We ran DFT-r2SCAN on trigonal Mg$_{2}$Pd$_{3}$Sb (space group #164) and found that its a is 4.548 angstrom, its c is 5.551 angstrom, its crystal density is 8.177 g cm⁻³, its mean nearest-neighbour distance is 2.744 angstrom and its minimum distance between any two atoms is 2.729 angstrom.
We ran DFT-r2SCAN on gold incorporated on the nickel sublattice (AuNi) (next to 4 Ni and 8 Pt) in monoclinic CrPt$_{4}$Ni$_{3}$ (space group #12) (1 in 12) and found that its a is 5.425 angstrom, its lattice constant b is 5.421 angstrom, its c is 7.900 angstrom, its average distance from the impurity site to the 12 nearest atoms is 2.742 angstrom and its relative variation of the volume per atom is 1.821 %.
When orthorhombic Zr$_{2}$TiN (space group #71) is calculated with DFT-r2SCAN, the ΔH$_{f}$ is -1.05 eV per atom.
When a (11-20) slab of rhombohedral ordered Ga$_{0.25}$Al$_{0.75}$P$_{0.25}$Sb$_{0.75}$ (space group #160) (8.5 Å film) is calculated with HSE03+SOC (remark: doubtful: this k-mesh is coarse for a metal), the E$_{vac}$ − E$_{CBM}$ is 3.98 eV.
We ran DFT-PBEsol on triclinic Ta$_{7}$Nb$_{7}$V$_{7}$C$_{12}$P$_{2}$ (space group #1) (close pair) and found that its DOS within ~0.4 eV of E$_{F}$ is 0.463 states/eV per atom.
We ran DFT-r2SCAN on In substituting for Al (site 1 of 3) in Ca2MgAu3Al4 (space group C222) (1 in 12) and found that its DOS within ~0.4 eV of E$_{F}$ is 0.465 states/eV per atom.
We ran DFT (LDA) on a (100) slab of tetragonal U$_{2}$Co$_{2}$Al (space group #127) (7.0 Å film) and found that its DOS within ~0.2 eV of E$_{F}$ is 2.266 states/eV per atom, its near-E$_{F}$ spin polarization is 49.70 % and its largest local spin magnetic moment μ$_{spin}$ is 1.655 μB.
We ran DFT-HSE06 on Ag2MnSnBr6 (space group R-3) and found that its ΔH$_{f}$ is -0.85 eV per atom.
We ran MVS on hexagonal BaAu$_{3}$Bi$_{3}$ (space group #176) and found that its DOS within ~0.4 eV of E$_{F}$ is 0.355 states/eV per atom.
We ran DFT-r2SCAN on tin incorporated on the indium sublattice (SnIn) in orthorhombic PdAu$_{5}$In$_{2}$ (space group #55) (1 in 8) and found that its DOS within ~0.4 eV of E$_{F}$ is 0.340 states/eV per atom.
When tetragonal Sr$_{2}$Pt$_{4}$PdGa$_{3}$ (space group #115) is calculated with r2SCAN+SOC, the DOS within ~0.4 eV of E$_{F}$ is 0.403 states/eV per atom.
When a (110) slab of tetragonal ordered Ta$_{0.5}$Nb$_{0.5}$W (space group #123) (9.1 Å film) is calculated with DFT-HSE06 (remark: doubtful: it includes the strain energy of another functional's geometry), the surface formation energy is 3.10 J/m^2.
We ran DD-r2SCANH on Ba6HfO8 (space group Fm-3m) and found that its calculated max. energy gap near E$_{F}$ is 4.635 eV and its calculated E$_{LUMO}$ − E$_{HOMO}$ is 4.635 eV.
We ran rVV10 on a neutral Ti vacancy in TiTe2 (space group R-3m) (36-atom cell, Ti-rich) (remark: doubtful: it relaxed to a cell whose proportions differ from the given one's by over 8%) and found that its formation energy E$_{f}$ is 3.18 eV.
When neutral boron in an interstitial position (B$_\text{i}$) in tetragonal ordered Hf$_{0.5}$Zr$_{2}$Ti$_{0.5}$Si$_{2}$ (space group #83) (30-atom cell, from the pure elements) is calculated with DFT-PBEsol, the formation energy E$_{f}$ is -0.79 eV.
When a neutral missing tungsten atom (VW) (site 1 of 2) in orthorhombic TaW$_{3}$S$_{8}$ (space group #44) (24-atom cell) is calculated with HSE06+D3(BJ), the DOS within ~0.4 eV of E$_{F}$ is 0.211 states/eV per atom.
We ran DFT-r2SCAN on Zn substituting for S in GaS (space group R-3m) (1 in 14) and found that its calculated max. energy gap near E$_{F}$ is 0.494 eV and its calculated E$_{LUMO}$ − E$_{HOMO}$ is 0.000 eV. In experiments on GaS (3-layer polytype, R-3m), the band gap is 2.55 eV (film, room-temperature photoluminescence).
We ran DFT-r2SCAN on a neutral missing iron atom (VFe) (site 5 of 5) in tetragonal Fe$_{14}$AlSi (space group #123) (32-atom cell) and found that its DOS within ~0.4 eV of E$_{F}$ is 0.609 states/eV per atom, its near-E$_{F}$ spin polarization is -41.22 %, its total magnetization of the cell is 68.6 μB and its largest local spin magnetic moment μ$_{spin}$ is 2.931 μB.
We ran DFT-HSE06 on a neutral missing aluminum atom (VAl) (12-fold site) in orthorhombic Ca$_{2}$PdCuAl$_{4}$ (space group #38) (32-atom cell, from the pure elements) (remark: doubtful: it includes the strain energy of another functional's geometry) and found that its formation energy E$_{f}$ is 1.91 eV.
When rhombohedral LiAlPb$_{2}$O$_{6}$ (space group #146) is calculated with DFT-HSE06, the calculated max. energy gap near E$_{F}$ is 2.046 eV and the calculated E$_{LUMO}$ − E$_{HOMO}$ is 2.046 eV.
When a (010) film of Sc2Ni2Zn (about 8 Å thick (on the ordered crystal's own axes), with Pt for the outermost Ni) is calculated with DFT-r2SCAN, the calculated energy band gap is 0.00 eV.
We ran DFT-r2SCAN on a (110) slab of monoclinic Sc$_{2}$CrF$_{8}$ (space group #12) (15.3 Å film) and found that its surface formation energy is 0.77 J/m^2.
When a (100) slab of tetragonal NaAgIn$_{2}$Te$_{4}$ (space group #121) (12.8 Å film) is calculated with PBEsol+D3(BJ), the IP is 4.69 eV.
When cubic ZnCu (space group #227) is calculated with r2SCAN+SOC, the volume per atom is 12.5 Å³ per atom. When ZnCu (Pm-3m) is measured, the volume is 12.77 Å³/atom (diffraction).
We ran DFT-HSE06 on orthorhombic TiNb$_{2}$Ge$_{6}$ (space group #21) and found that its DOS within ~0.4 eV of E$_{F}$ is 0.254 states/eV per atom.
When triclinic ordered Hf$_{0.5}$Ti$_{0.5}$TaPtS$_{6}$ (space group #1) is calculated with DFT (LDA), the DOS within ~0.4 eV of E$_{F}$ is 0.381 states/eV per atom.
When monoclinic CsCrTe$_{2}$ (space group #12) is calculated with B3LYP, the largest local spin magnetic moment μ$_{spin}$ is 3.323 μB.
We ran DFT-PBEsol on antimony incorporated on the tin sublattice (SbSn) in trigonal La$_{3}$Pd$_{2}$NiSn$_{3}$ (space group #157) (1 in 9) and found that its DOS within ~0.4 eV of E$_{F}$ is 0.481 states/eV per atom.
We ran DFT-HSE06 on a (11-20) slab of rhombohedral B$_{5}$P$_{2}$AsSb$_{2}$ (space group #160) (3.4 Å film) and found that its calculated energy band gap is 2.02 eV.
When cadmium incorporated on the indium sublattice (CdIn) in rhombohedral ordered In$_{0.5}$Ga$_{0.5}$F$_{3}$ (space group #148) (1 in 4) is calculated with GAM, the calculated max. energy gap near E$_{F}$ is 4.294 eV and the calculated E$_{LUMO}$ − E$_{HOMO}$ is 0.000 eV.
When monoclinic Sr$_{3}$La$_{3}$Si$_{4}$ (space group #5) is calculated with DFT-HSE06, the DOS within ~0.4 eV of E$_{F}$ is 0.481 states/eV per atom.
We ran DFT-PBEsol on gadolinium incorporated on the tungsten sublattice (GdW) in hexagonal WSi$_{2}$ (1 in 9) and found that its a is 4.673 angstrom, its c is 6.571 angstrom, its average distance from the impurity site to the 10 nearest atoms is 2.705 angstrom and its relative variation of the volume per atom is 3.569 %.